Computed values

formula  symmetry  system  method  remark  result  experiment
SnSi2Ge3  Imm2  -1.2% equibiaxial strain in (001)  DFT-PBE  -  cell parameter a 4.046 Å; length of lattice vector b 12.14 Å; cell parameter along the c axis 5.861 Å; mass per unit volume 4.532 g/cm^3; nearest-neighbor distance averaged over all atoms 2.451 Å; minimum first-shell distance around Sn 2.617 Å  -
trigonal Te  P3121  -0.75% uniaxial strain along [11-20]  MACE-MPA-0+D3(BJ) (machine-learned potential)  doubtful: it relaxed to a cell whose proportions differ from the given one's by over 8%  atomic volume 31 A^3/atom  unstrained Te (P3121): volume 34.00 Å³/atom (diffraction)
Hg2SSe  P3m1  -  DFT-PBE  -  cell parameter a 4.337 Å; cell parameter along the c axis 7.104 Å; mass per unit volume 7.352 g/cm^3; nearest-neighbor distance averaged over all atoms 2.631 Å; minimum first-shell distance around Se 2.689 Å; maximum first-shell bond length around selenium 2.722 Å  -
antiperovskite Mn3PdN  -  -  DFT-r2SCAN  not the ground state; doubtful  atomic volume 13 A^3/atom  volume 12.60 Å³/atom (diffraction)
SrFe2HfO6  R32  -  DFT-r2SCAN  -  net spin moment 1.0 μ_B/atom  -
LuScTaNbO8  P2  biaxially strained by +4.5% in the (010) plane, cell otherwise fixed  DFT-PBE  -  directional harmonic mean hole mass ⟨1/m_h*⟩⁻¹ 1.981 m₀; strain energy 58.58 meV per atom; average of the two in-plane principal stresses (tension taken as positive) 15.61 GPa  -
Mg2CdZn3O6  Cm  -  MACE-MPA-0+D3(BJ) (machine-learned potential)  -  formation energy from the elements -1.9 eV per atom  -
TaNb3As2P2  Cm  under uniaxial strain of -2.4% in the [010] direction  DFT-PBE  -  maximum first-shell bond length around arsenic 2.651 Å; ⟨ε_⊥⟩ 0.830 %  -
ScB2N3  Cmc2_1  -  DFT-PBE  doubtful: it includes the strain energy of another functional's geometry  formation energy from the elements -1.2 eV per atom  -
MgSnO3  R32  -  DFT-r2SCAN  -  m_e* 0.29 m₀  -
Cd2STe  P4/mmm  -  DFT (LDA)  -  N(E) within ~0.2 eV of E_F 0.266 states/eV per atom; average Fermi velocity 4.798 10⁵ m/s  -
TaNb2CN2  C2/m  at 8 GPa  DFT-r2SCAN  -  N(E) within ~0.4 eV of E_F 0.401 states/eV per atom  -